DFT results

Crystal; Symmetry; Case; Method; Remark; Result; lab value
AlGa₆AsSb₆; R3m; (0001) plane strained biaxially by -2%; r²SCAN; -; atomic volume 27 Å³ per atom; -
GaNCl; C2/m; -; HSE06; doubtful: it includes the strain energy of another functional's geometry; heat of formation -0.4 eV per atom; -
high-temperature BaSiO₃; -; -; SCAN0; -; calculated Eg 7.4 eV; -
Sn₂CrTi₅O; Cm; -; PBEsol; -; mean density of states in a window of roughly ±0.2 eV centred on EF 0.852 states/eV per atom; -
Mg5CdS2Se4; P1; -; PET-MAD-S 1.6 (machine-learned potential); -; bulk elastic modulus 51 GPa; -
Sn₄TaS₆Se₄; P3m1; -; r²SCAN+D3(BJ)-ATM+SOC; -; mean density of states in a window of roughly ±0.4 eV centred on EF 0.176 states/eV per atom; -
Ti₂Al₂O₇; C2/m; -; r²SCAN; -; calculated smallest direct gap 3.580 eV; -
BaTiSe3; P3m1; -; GW (G₀W₀@PBE); -; calculated smallest direct gap 1.409 eV; BaTiSe3 (P31c): band gap 0.2 eV (lowest absorption edge in polarised infrared transmission)
Sn₄AlTl₃; Cmmm; -; HSE06; doubtful: it includes the strain energy of another functional's geometry; heat of formation 0.1 eV per atom; -
Al₂InB₂As₅; P1; Cm site ordering, fraction of unlike pairs = 37%; HSE06; -; "a-axis lattice constant 3.769 Å; b 5.372 Å; length of lattice vector c 10.24 Å; calculated density 4.775 g/cm^3; nearest-neighbor distance averaged over all atoms 2.234 Å"; -
SnGe2SeTe2; I4/mmm; -; PBEsol; -; lowest optical phonon frequency at Γ (imaginary shown as negative) -61.40 1/cm; -
C6Br6; P21/c; -; rVV10; -; atomic volume 21 Å³ per atom; -
AlSr₂BaO₄F; I4/mcm; (110) plane strained biaxially by -1.6%; HSE06; -; conduction-band effective mass 1.09 m₀; -
Zn₃Ta; I4/mmm; -; r²SCAN; -; calculated Eg 0.0 eV; -
GaYBr₆; Fm3̄m; -; AM05; -; bulk elastic modulus 33 GPa; -
C₈H₂₆Al₂N₄; P1̄; pressurized to 1.5 GPa; HSE06+D3; -; calculated smallest direct gap 5.212 eV; -